r2SCAN+D3(BJ) predicts that HfZrSTeSe2 (space group Pm) (-2.25% biaxial strain in the (100) plane) has an average DOS within approximately ±0.2 eV of the Fermi level of 0.098 states/eV per atom, a strain energy per atom of 11.59 meV per atom and an average in-plane normal stress (+ tensile, − compressive) of -3.060 GPa.
DFT (r2SCAN) gives Au3AsS3Te (space group #160) (with the lattice vectors of Ag3AsS3Te) a theoretical direct gap Eg,dir of 0.820 eV.
r2SCAN+D3(BJ) predicts that vanadium ditelluride (space group #160) (under 0.5 GPa) has an average volume per atom of 25.2 Å³/atom. As measured, VTe2 (C2/m) at ambient pressure has a volume of 24.47 Å³/atom (diffraction).
DFT (r2SCAN) predicts that K4Cu2AsSb (space group Amm2) (-3% uniaxial strain along [100], other dimensions held) (remark: doubtful) has a directionally averaged hole effective mass (harmonic mean) of 1.809 mₑ.
DFT-PBEsol predicts that monoclinic Pt3Si (biaxial ε∥ = -1.5%, (001) plane) has an average volume per atom of 14.5 Å³/atom.
PET-OMAD-S (machine-learned potential) predicts that LaPd2Al2 (space group #129) (biaxial ε∥ = +1%, (001) plane) (remark: without LO-TO splitting) has an ω_max(Γ) of 293 cm^-1.
CAM-B3LYP gives ordered CdSn0.5Ge0.5P1.5As0.5 (space group #1) a theoretical energy gap of 3.45 eV.
AM05 gives Fe13Sn3 (space group Pm-3m) an average DOS within approximately ±0.4 eV of the Fermi level of 0.879 states/eV per atom, a spin polarization ratio near the Fermi energy of -26.92 % and a max. atomic spin moment ms of 2.649 μB.
DFT (r2SCAN) predicts that hafnium oxysulfide (space group #198) (+1.5% uniaxial deformation along [001]) has an average volume per atom of 15.4 Å³/atom.
DFT (r2SCAN) gives TaTi5O12 (space group #12) a theoretical energy gap of 0.00 eV.
hybrid DFT (HSE06) predicts that PdNiAuIn (space group Pmmm) has an average DOS within approximately ±0.2 eV of the Fermi level of 0.165 states/eV per atom.
HSE06@PBE gives Na4HgP2 (space group #166) (-0.75% uniaxial deformation along [0001]) a theoretical direct gap Eg,dir of 1.858 eV.
hybrid DFT (HSE06) gives iron(II) bromide (space group #12) (with the lattice vectors of MnBr2) a magnetic moment per atom of 0.00 Bohr magnetons per atom. In experiments on unstrained FeBr2 (P-3m1), the saturation moment per atom is 1.416 μB (in a saturating field, 4.2 K, magnetization above the metamagnetic transition at 3.15 T).
DFT (r2SCAN) predicts that In4BNP4 (space group R3m) (-3.6% uniaxial strain along [0001]) has a lattice constant a of 3.903 Å, a lattice parameter c of 46.45 Å, a crystallographic density Dx of 4.941 g/cm³, an average nearest-neighbor distance of 2.256 Å, a shortest B–X distance (X in the first shell) of 1.916 Å and a maximum first-shell B–neighbour separation r_max of 1.916 Å.
MACE-MPA-0 (machine-learned potential) gives BaSrZr3O8 (space group Cm) a bulk modulus B of 98 GPa.
DFT (r2SCAN) predicts that rhombohedral LaCuO3 (biaxial ε∥ = -0.5%, (0001) plane) has an average DOS within approximately ±0.2 eV of the Fermi level of 0.257 states/eV per atom, a strain energy per atom of 0.598 meV per atom and an average in-plane normal stress (+ tensile, − compressive) of -1.405 GPa.
DFT (r2SCAN) gives tetragonal bilayer strontium ruthenate (biaxial ε∥ = -0.8%, (001) plane) a theoretical energy gap of 0.00 eV.
PET-OMAD-S (machine-learned potential) gives Y4IrTe3 (space group #139) an E_form of -1.07 eV per atom.
DFT (r2SCAN) predicts that AuAlS2 (space group #160) has a directionally averaged hole effective mass (harmonic mean) of 0.624 mₑ and an optical transition energy (median) of 5.303 eV.
TM predicts that Sn3ZrS3Se5 (space group #8) (remark: doubtful: it includes the strain energy of another functional's geometry) has an E_form of -0.71 eV per atom.
hybrid DFT (HSE06) gives GeSc2Te4 (space group #82) (with the lattice vectors of GeIn2Te4) a theoretical energy gap of 0.94 eV.
PET-MAD-S 1.6 (machine-learned potential) predicts that ordered Sn0.5Ge0.5Sc2S4 (space group #160) has an E_form of -1.61 eV per atom.
rev-vdW-DF2 predicts that germanium monoxide (space group #87) has an average volume per atom of 17.4 Å³/atom.
HSE12s predicts that inverse perovskite Ca3SnO (+0.75% uniaxial deformation along [111]) has a theoretical direct gap Eg,dir of 0.405 eV, a strain energy per atom of 0.467 meV per atom and a σ_uniaxial (tensile > 0) of 0.983 GPa.